First-principles data

Formula & Space group & System & Functional & Remark & Result & experiment \\
\hline
Cs₂Li₂CrSe₄ & Ibam & - & r²SCAN+rVV10 & - & net moment 0.22 μB/atom & - \\
VN₂Cl₂ & Immm & - & r²SCAN+rVV10 & - & density 2.66 g/cm³; energy above competing phases 7 meV/atom; cohesive energy 4.53 eV/atom & - \\
CaNiAs & P6₃/mmc & - & r²SCAN & - & volume 19.3 Å³/atom & - \\
monoclinic InSe & - & - & rev-vdW-DF2 & - & energy of formation -0.48 eV/atom & InSe (R3m): formation enthalpy -118 kJ/mol (at 298 K) \\
CrV₃CN₃ & P-6m2 & spin-paired calculation & GGA-PBE & - & bulk modulus 330 GPa & - \\
Hf₅Co₄Te₂ & I4/mmm & - & r²SCAN+rVV10 & - & calculated band gap 0.00 eV & - \\
MoBe2B & R-3m & - & GGA-PBE & - & shear modulus 167 GPa; Young's modulus 394 GPa & - \\
K₂LiMnF₆ & C2/m & - & r²SCAN+U & - & density 3.19 g/cm³; energy above competing phases 17 meV/atom & - \\
Li₂Fe₃O₅ & P1 & - & PBE+U & the magnetic order is undecided & net moment 0.00 μB/atom & - \\
CeAgAl₃ & I4mm & - & r²SCAN & - & density 5.30 g/cm³; energy above competing phases -23 meV/atom; cohesive energy 3.95 eV/atom; states at Fermi level 0.29 per eV per atom & - \\
ThPd2In & P63/mmc & - & r²SCAN & - & density 10.84 g/cm³; energy above competing phases 5 meV/atom; cohesive energy 4.96 eV/atom; states at Fermi level 0.71 per eV per atom & - \\
YFe₂Co₂ & I4/mmm & - & r²SCAN & - & energy of formation -0.04 eV/atom & - \\
Ca2CrRuO6 & P21/m & - & r²SCAN+U & - & calculated band gap 0.60 eV & - \\
GdMn₂ & Cmcm & - & r²SCAN & - & bulk modulus 50 GPa & - \\
Mg₃SiS₄Br₂ & P2₁ & - & r²SCAN & - & energy above competing phases 27 meV/atom & - \\
Fr₂Se₂ & P-62m & - & r²SCAN+rVV10 & - & calculated band gap 1.10 eV & - \\